{"compound": "LiOH (anhydrous lithium hydroxide)", "space_group": "P4/nmm", "observed": "density 1.43 g/cm³", "method": "optB86b-vdW", "mass per unit volume [g/cm^3]": 1.49, "formation energy with respect to competing phases [meV per atom]": -63}
{"compound": "sodium manganese fluoride NaMnF5", "space_group": "P21", "method": "r2SCAN+U", "formation energy [eV/atom]": -2.71}
{"compound": "Cs2Cd3Te4", "space_group": "Ibam", "observed": "volume 37.08 Å³/atom (diffraction)", "method": "r2SCAN meta-GGA", "atomic volume [Å³/atom]": 39.5}
{"compound": "cesium iron fluoride CsFe2F7", "space_group": "P4/mmm", "method": "r2SCAN+U", "total magnetic moment per atom [μB/atom]": 0.00}
{"compound": "sodium strontium iron oxide NaSr2Fe2O6", "space_group": "I4/mmm", "method": "r2SCAN meta-GGA", "remark": "the magnetic order is undecided", "total magnetic moment per atom [μB/atom]": 0.00}
{"compound": "cesium nickel selenide Cs2NiSe6", "space_group": "C2/m", "method": "r2SCAN+rVV10", "formation energy [eV/atom]": -0.54}
{"compound": "KMnOF3", "space_group": "Pmmm", "method": "r2SCAN+U", "maximum local magnetic moment [μ_B]": 2.25, "magnetisation μ_0M [T]": 0.00, "ferromagnetic stabilization energy relative to the lowest competing magnetic order [meV per magnetic atom]": -89}
{"compound": "La2GeI2", "space_group": "R-3m", "method": "GW (G0W0 from r2SCAN)", "calculated energy gap [eV]": 0.80}
{"compound": "zinc thorium selenide Zn2ThSe4", "space_group": "Cccm", "method": "r2SCAN+rVV10", "average sound velocity v_m [km/s]": 2.53, "maximum speed of sound in any direction [km/s]": 4.30, "slowest speed of sound in any crystal direction [km/s]": 1.88, "characteristic acoustic impedance of the polycrystalline material [MRayl]": 27.8, "minimum lattice thermal conductivity at 300 K (Cahill model) [W/(m·K)]": 0.55}
{"compound": "Ir-Pb compound IrPb", "space_group": "P63/mmc", "method": "DFT (PBE)", "total magnetic moment per atom [μB/atom]": 0.00}
{"compound": "Ba-Pt-Sn compound BaPtSn", "space_group": "P213", "method": "r2SCAN meta-GGA", "atomic volume [Å³/atom]": 30.4}
{"compound": "CaMgZnN2", "space_group": "P3m1", "method": "HSE06 hybrid DFT", "formation energy [eV/atom]": -0.63}
{"compound": "wolframite nickel tungsten oxide", "observed": "ordered moment 2.25 μB (for Ni, by neutron diffraction, on a single crystal)", "method": "r2SCAN meta-GGA", "maximum local magnetic moment [μ_B]": 1.63, "magnetisation μ_0M [T]": 0.00, "ferromagnetic stabilization energy relative to the lowest competing magnetic order [meV per magnetic atom]": -16}
{"compound": "Lu3PS3", "space_group": "Pmmm", "method": "r2SCAN meta-GGA", "bulk elastic modulus [GPa]": 75}
{"compound": "cesium lithium thallium fluoride CsLiTl2F6", "space_group": "F-43m", "method": "HSE06 hybrid DFT", "calculated energy gap [eV]": 4.54}
{"compound": "aluminum tungsten oxide AlWO4", "space_group": "C2/m", "method": "r2SCANh", "calculated energy gap [eV]": 2.17}